Calculated properties

With r2SCAN's bands fitted to HSE06's (with spin-orbit coupling), we obtain for ordered MgTe<sub>0.75</sub>S<sub>0.25</sub> (Pmm2, #25) an electronic band gap used (HSE06 hybrid functional, spin-orbit effects included) of 2.56 eV.

Calculations on SnSc<sub>5</sub>Te<sub>5</sub> (C2/m, #12) with r2SCAN+rVV10 yield an average volume per atom of 27.1 A^3/atom.

Calculations on Ho<sub>5</sub>S<sub>7</sub> (C2/m, #12) with r²SCAN yield an electron–phonon coupling constant times mean square phonon energy in r2SCAN of 106 meV² and an ω<sub>ln</sub> of 15.0 meV.

Calculations on NaMn<sub>3</sub>C<sub>4</sub>O<sub>12</sub> (R32, #155) with r2SCAN+U yield a ΔH<sub>f</sub> of -1.81 eV atom⁻¹.

Calculations on NaGe<sub>2</sub>N<sub>3</sub> (Cmc2<sub>1</sub>, #36) with r²SCAN yield a ΔH<sub>f</sub> of -0.34 eV atom⁻¹.

With r2SCAN+rVV10, we obtain for Bi<sub>2</sub>GeTe<sub>4</sub> (R3m, #160) an average volume per atom of 32.6 A^3/atom. Measurements on Bi2GeTe4 (R-3m) find a volume of 29.61 Å³/atom (diffraction).

Calculations on Sr4Zn (I4/mmm) with r²SCAN yield an electrical resistivity due to phonon scattering at 300 K along the least resistive direction of 21.49 μΩ·cm.

With r²SCAN, we obtain for GaAlSb2 (R3m) a CBM effective mass of 0.07 m0.

Calculations on Ni<sub>12</sub>Li<sub>2</sub>Si<sub>7</sub> (P-6, #174) with r2SCAN, from the optical spectrum yield a free-carrier plasma energy of 2.54 eV.

Calculations on FeMg<sub>2</sub>O<sub>4</sub> (Cmmm, #65) with r2SCAN+U (remark: without scattering by spins) yield an a-axis lattice thermal conductivity κ<sub>lat</sub> at 300 K (r2SCAN+U, phonon BTE) of 16.36 W/(m K), a b-axis κ<sub>L</sub> at 300 K from the phonon BTE with r2SCAN+U of 14.63 W/(m K), a c-axis lattice thermal conductivity at 300 K from the Boltzmann transport equation with r2SCAN+U of 40.10 W/(m K), a maximum directional κ<sub>L</sub> at 300 K from the r2SCAN+U phonon Boltzmann transport equation of 40.10 W/(m K) and an average κ<sub>L</sub> at 300 K without isotope scattering (r2SCAN+U, phonon BTE) of 24.59 W/(m K).

With r2SCAN, for the best-conducting or the mean polarisation, we obtain for Al<sub>3</sub>AuNb<sub>2</sub> (P4/mmm, #123) (remark: above a zero of ε1 at 2.76 eV that is too damped to count) a lowest plasmon energy ħω_p (highest-conductivity or averaged polarization) of 17.38 eV.

Calculations on WLu<sub>2</sub>O<sub>6</sub> (P2/c, #13) with HSE yield a BTE-calculated κ<sub>latt</sub> in the direction of easiest heat flow at 300 K (DFT-HSE06) of 5.06 W/(m K).

With r2SCAN+rVV10, we obtain for Bi<sub>2</sub>Sr<sub>2</sub>Te<sub>5</sub> (P-3m1, #164) a density ρ of 6.32 g/cm3, an E<sub>compound</sub> − E<sub>competing</sub> phases of 36 meV/atom and a cohesive energy of the solid of 3.41 eV atom⁻¹.

Calculations on Sc<sub>2</sub>GeTe (R-3m, #166) with r²SCAN yield a magnetic moment per atom of 0.00 μ_B/atom.

With r2SCAN0, we obtain for TiDySbO<sub>6</sub> (P312, #149) (remark: 4f levels left out) a calculated electronic band gap of 5.90 eV.

With r²SCAN, we obtain for the (100) surface of CuSe2 (Pa-3) an E<sub>surf</sub> of 0.23 J/m².

With r2SCAN, from the optical spectrum, we obtain for Cr<sub>2</sub>Dy<sub>2</sub>C<sub>3</sub> (C2/m, #12) a free-carrier plasma energy of 2.17 eV.

Calculations on Bi<sub>2</sub>Sr<sub>2</sub>O<sub>2</sub>Se<sub>3</sub> (C2/m, #12) with r2SCAN+rVV10 yield a magnetic moment per atom of 0.00 μ_B/atom.

With HSE, we obtain for MgSiTeO<sub>6</sub> (P-31c, #163) a calculated electronic band gap of 5.30 eV.

With r2SCAN+rVV10, we obtain for a BeZnTe<sub>2</sub>(1 1 2) slab (P-4m2, #115) an ionization potential of 5.45 eV.

With r²SCAN, we obtain for an Al<sub>3</sub>Pd<sub>5</sub>(2 0 1) slab (Pbam, #55) a work function φ of 4.80 eV.

Calculations on Ge3As2P (C2/m) with strained cells' stresses (r2SCAN+rVV10) yield a longitudinal elastic stiffness given to AMSET of 69 GPa.

With r²SCAN, we obtain for Zn<sub>3</sub>Sr<sub>2</sub>As<sub>2</sub>O<sub>2</sub> (I4/mmm, #139) a density ρ of 5.81 g/cm3, an E<sub>compound</sub> − E<sub>competing</sub> phases of -4 meV/atom and a cohesive energy of the solid of 3.65 eV atom⁻¹.

Calculations on YPtGe (Pnma) with r2SCAN, from the optical spectrum yield a free-carrier plasma energy of 4.11 eV.